At the time-dependent LDA level, Be4MoC3 in P63/mmc shows a main peak of electron energy loss by TDDFT of 25.0 eV.
According to r2SCAN meta-GGA, GaZn4PS4 in I-4 has a density-of-states mass of the electrons of 0.19 mₑ, an electron mass in the lightest direction of 0.19 mₑ, an electron mass in the heaviest direction of 0.20 mₑ, an electrons' distance to the next band at their edge of 2.44 eV, a density-of-states mass of the holes of 2.69 mₑ and a hole mass in the lightest direction of 0.91 mₑ.
According to r2SCAN meta-GGA, Li3As in P63/mmc has a theoretical Kane energy of the transition across the least direct gap of 4.38 eV and a theoretical height of the onset of absorption above the band gap of 1.43 eV.
At the HSE06 hybrid DFT level, BaCN2 in I4/mcm (remark: without LO-TO splitting) shows a highest zone-center phonon of 2022 cm⁻¹. Experimentally, it has a highest zone-centre phonon of 1960 cm⁻¹ (tetragonal, powder, FT-IR).